DFT results

When the (100) surface of tetragonal CoHfSi₂Zr (I4̄m2, no. 119) (5.7 Å film) is calculated with PBEsol, the WF is 4.1 eV.

We ran HSE06 on the (101̄0) surface of hexagonal Ca₃GeIn₃Pd₂ (P6̄2m, no. 189) (13.1 Å film) and found that its WF is 3.1 eV.

When the (010) surface of orthorhombic Rh₂Sc₇Se₂ (Imm2, no. 44) (7.0 Å film) is calculated with PBEsol, the WF is 4.0 eV.

We ran LDA on the (111) surface of cubic In₃Sn (Pm3̄m, no. 221) (8.1 Å film) (remark: doubtful) and found that its WF is 4.2 eV.

When the (100) surface of tetragonal CaGe₂NiRu (I4̄m2, no. 119) (6.0 Å film) is calculated with vdW-DF3-opt2, the WF is 4.4 eV.

When a 2D form of hexagonal PtTe₂ (platinum ditelluride) (P6₃mc, no. 186) (4 layers) is calculated with HSE06+D3(BJ) (remark: doubtful), the WF is 4.4 eV. Experiment gives PtTe2 (1T, P-3m1) a work function of 4.65 eV (single crystal, (001) face, ultraviolet photoelectron spectroscopy).

When the (100) surface of orthorhombic CV₃ (Pmmn, no. 59) (10.4 Å film) is calculated with r2SCAN+D3(BJ), the WF is 4.7 eV.

We ran HISS on the (112̄0) surface of rhombohedral Co₄Ga₃Mg (R3̄m, no. 166) (8.1 Å film) and found that its WF is 4.3 eV.